Computed values

GW (G0W0@LDA) gives indium gallium aluminum phosphide (InGaAlP3) (P3m1) a theoretical lowest direct band-gap energy E_dir of 1.820 eV.
PBE0@PBE predicts that Ag2AlBZrO6 (R3m) has a theoretical lowest direct band-gap energy E_dir of 3.318 eV.
r2SCAN gives LiCu3Al4O8 (C2) (-1.5% biaxial strain in the (010) plane) a theoretical lowest direct band-gap energy E_dir of 1.766 eV.
PBE predicts that potassium yttrium hafnium oxide (KYHf2O6) (P4/mmm) (at the lattice parameters of KLaHf2O6) has a theoretical lowest direct band-gap energy E_dir of 3.380 eV.
PBE predicts that Cd4Ca4As3PCl4 (P-6m2) (-0.5% biaxial strain in the (0001) plane) (remark: doubtful: the gap is so narrow that the bands may be crossed or inverted) has a theoretical lowest direct band-gap energy E_dir of 0.075 eV.
HSE06@PBE predicts that mercury zinc sulfide (Hg2ZnS3) (C2) has a theoretical lowest direct band-gap energy E_dir of 2.196 eV.
PBE0@PBE predicts that tricalcium tungstate (R-3) (at 4 GPa) has a theoretical lowest direct band-gap energy E_dir of 5.997 eV.
LDA predicts that a sheet of Bi2S3 has a theoretical lowest direct band-gap energy E_dir of 1.379 eV.
HSE06@PBE gives Al3PAs2 (I-4m2) (uniaxially strained by +2.25% along [100], zero transverse strain) a theoretical lowest direct band-gap energy E_dir of 2.387 eV.
PBE predicts that Pb3SSe2 (I4/mmm) has a theoretical lowest direct band-gap energy E_dir of 0.240 eV.
PBE predicts that lead hafnate (I4/mcm) has a theoretical lowest direct band-gap energy E_dir of 2.363 eV. As measured, PbHfO3 (perovskite, Pbam) has a band gap of 3.4 eV (optical measurement).
HSE06@PBE predicts that cubic strontium fluoride has a theoretical lowest direct band-gap energy E_dir of 9.175 eV.